Calculated properties

formula & space group & method & ΔEf [eV/atom] & experiment \\
\hline
NaCl-type TbN & - & MS2 & -1.73 & formation enthalpy -350 kJ/mol (powder, 298 K, oxide melt solution calorimetry) \\
stannite Cu2ZnGeSe4 & - & HSE & -0.49 & - \\
alpha-AlH3 & - & LAK & -0.09 & formation enthalpy -11.4 kJ/mol (hexagonal, 298 K) \\
Ca2InNbO6 & P21/c, no. 14 & revPBE+D3 & -2.62 & - \\
CsYCdSe3 & Cmcm, no. 63 & GGA-PBEsol & -1.38 & - \\
EuMnO3 & Pnma, no. 62 & revPBE+D3 & -2.42 & - \\
Zn2MoO4(SeO3) & P21, no. 4 & optB88-vdW & -1.65 & - \\
Be3Al2Si6O18 & P6/mcc, no. 192 & RPBE & -2.65 & formation enthalpy -9007 kJ/mol (beryl, 298 K) \\